{"compound": "La2PtAs", "space_group": "No. 141", "method": "r²SCAN", "V/N [Å^3/atom]": 28.6}
{"compound": "Ca5Ga3", "space_group": "No. 140", "method": "GGA-PBE", "V/N [Å^3/atom]": 29.5}
{"compound": "Rb3GdF6", "space_group": "No. 14", "method": "r2SCAN+rVV10", "V/N [Å^3/atom]": 20.7}
{"compound": "NaCuPdBr6", "space_group": "No. 146", "method": "r2SCAN+rVV10", "V/N [Å^3/atom]": 25.4}
{"compound": "brownmillerite Ca2MnAlO5", "method": "GGA-PBE", "V/N [Å^3/atom]": 12.2, "experimental value": "volume 11.87 Å³/atom (diffraction)"}
{"compound": "Ni3Si2O5(OH)4", "space_group": "No. 157", "method": "r2SCAN+rVV10", "V/N [Å^3/atom]": 9.6}
{"compound": "CaLaAg", "space_group": "Pnma", "method": "r²SCAN", "V/N [Å^3/atom]": 30.3}
{"compound": "alpha-RbAlF4", "space_group": "No. 127", "method": "GGA-PBE", "V/N [Å^3/atom]": 14.6, "experimental value": "volume 13.75 Å³/atom (diffraction)"}
{"compound": "NaZn4As3", "space_group": "No. 38", "method": "r2SCAN+rVV10", "V/N [Å^3/atom]": 20.5, "experimental value": "NaZn4As3 (R-3m): volume 20.61 Å³/atom (200 K, diffraction)"}
{"compound": "Fe4Pt9Au3", "space_group": "No. 123", "method": "r²SCAN", "V/N [Å^3/atom]": 15.1}
{"compound": "KLa2VS5", "space_group": "No. 140", "method": "GGA-PBE", "V/N [Å^3/atom]": 24.6}
{"compound": "Li4SiO4", "space_group": "No. 63", "method": "GGA-PBE", "V/N [Å^3/atom]": 9.2}
{"compound": "Ti6BiSb", "space_group": "No. 200", "method": "GGA-PBE", "V/N [Å^3/atom]": 18.2}
{"compound": "Lu2Ru3Zn", "space_group": "No. 194", "method": "r²SCAN", "V/N [Å^3/atom]": 17.2}
{"compound": "Tl4CuOF4", "space_group": "No. 129", "method": "r²SCAN", "V/N [Å^3/atom]": 19.7}
{"compound": "Hf2ZrTe2S4", "space_group": "No. 164", "method": "r2SCAN+rVV10", "V/N [Å^3/atom]": 24.9}